Calculated properties

At the PBEsol level, In2AlSb3 in P3m1 (uniaxial strain ε = +1% along [11-20]) shows a computed direct gap Eg,dir of 0.307 eV.

At the r2SCAN level, β-quartz SiO2 (uniaxial strain ε = +1.5% along [1-100]) shows a computed direct gap Eg,dir of 6.503 eV. Experimentally, unstrained SiO2 (P42/mnm) has an optical gap of 8.75 eV (single crystal, 290 K, optical absorption threshold).

At the PBE+D3(BJ) level, InCu7O4 in C2/m shows a computed direct gap Eg,dir of 0.558 eV.

At the LDA level, MoO2Br2 in Cc (+1.5% shear strain between [001] and [010]) shows a computed direct gap Eg,dir of 0.461 eV.

At the PBEsol level, ordered Si0.625Ge0.375 in P-43m (external pressure of 1 GPa) shows a computed direct gap Eg,dir of 0.358 eV.

At the LDA level, InAlPSb in Pmm2 (uniaxial strain ε = -1% along [001]) shows a computed direct gap Eg,dir of 0.362 eV.

According to GFN1-xTB (tight binding), MgTi2O5 in Cmc21 has a computed direct gap Eg,dir of 1.866 eV. When MgTi2O5 (Cmcm) is measured, the band gap is 3.6 eV (298 K).

According to HSE06@PBE, PbZnSSe in R3m has a computed direct gap Eg,dir of 2.199 eV.